Calculated properties

At the HSE06@PBE level, RbO<sub>4</sub>I in I4<sub>1</sub>/a, no. 88 shows a theoretical bandgap energy of 4.57 eV.

According to PBE0, ordered InP<sub>0.2</sub>As<sub>0.8</sub> in I-4m2, no. 119 has a theoretical bandgap energy of 0.83 eV.

According to HSE06@PBE, YNbO<sub>4</sub> in P2<sub>1</sub>, no. 4 (biaxially strained by -0.8% in the (100) plane) has a theoretical bandgap energy of 4.52 eV. Experimentally, unstrained YNbO4 (C2/c) has a band gap of 4.1 eV (powder, absorption edge and luminescence excitation).

At the PBE level, TiTaGe<sub>2</sub> in Pmm2, no. 25 (remark: doubtful: it includes the strain energy of another functional's geometry) shows a formation energy per atom of -0.28 eV per atom.

According to PET-MAD-S 1.6 (machine-learned potential), SnSi4C5 in R3m has an isotropic shear modulus μ (Hill approximation) of 147.4 GPa, a Young's modulus E in the Hill approximation of 353.4 GPa, an elastic tensor component C<sub>11</sub> of 411.3 GPa, an elastic tensor component C<sub>12</sub> of 106.2 GPa, an elastic tensor component C<sub>13</sub> of 62.54 GPa and an elastic tensor component C<sub>33</sub> of 475.3 GPa.

According to PBE, YGaN<sub>2</sub> in R-3m, no. 166 has an electron effective mass of 0.42 m_e.

According to PBE, InGa2PSb2 in Imm2 (+0.8% uniaxial strain along [100]) has an average volume per atom of 29.1 Å³/atom.

At the PET-OMat-S (machine-learned potential) level, MoAs in P6<sub>3</sub>/mmc, no. 194 shows a formation energy per atom of -0.15 eV per atom.

At the PW91 level, AlTaO<sub>4</sub> in Cm, no. 8 (Cm ordering, 50% unlike pairs) (remark: doubtful: it includes the strain energy of another functional's geometry) shows an energy per atom referenced to the Cmc21 atomic arrangement of -38.66 meV atom⁻¹.

According to AM05, ZrTiVSi<sub>3</sub> in Amm2, no. 38 (sheared by +1.5% between the [001] and [010] axes) has a theoretical bandgap energy of 0.00 eV.

At the PBE level, LaPd<sub>2</sub>Si<sub>2</sub> in I4/mmm, no. 139 (biaxially strained by -0.75% in the (001) plane) shows a density of states N(E) averaged over approximately E<sub>F</sub> ± 0.2 eV of 0.537 states/eV per atom, a strain energy E<sub>s</sub> of 1.097 meV atom⁻¹ and an avg. in-plane stress (+ = tension) of -1.235 GPa.

At the PBEsol level, MnPtGa in F-43m (on the lattice of MnPtSb) shows a net magnetization of 1.35 μB/atom. As measured, unstrained MnPtGa (C1_b half-Heusler, F-43m) has a saturation moment per atom of 1.06 μB.

According to PBEsol, PtPdSe3S in P21 (remark: doubtful: the gap is so narrow that the bands may be inverted) has an electron effective mass of 0.42 m_e.

According to HSE06@PBE, LaYAl2O6 in R32 (+2.4% biaxial strain in the (0001) plane, other dimensions held) has a theoretical bandgap energy of 6.74 eV.

According to HSE06, ordered Sc<sub>0.8</sub>Ga<sub>0.2</sub>N in C2/m, no. 12 has a theoretical minimum vertical band gap of 2.379 eV.

According to LDA, ordered Sn<sub>0.25</sub>Ge<sub>0.75</sub>Se in Pm, no. 6 (-3.6% [010] uniaxial strain) has a theoretical minimum vertical band gap of 0.674 eV.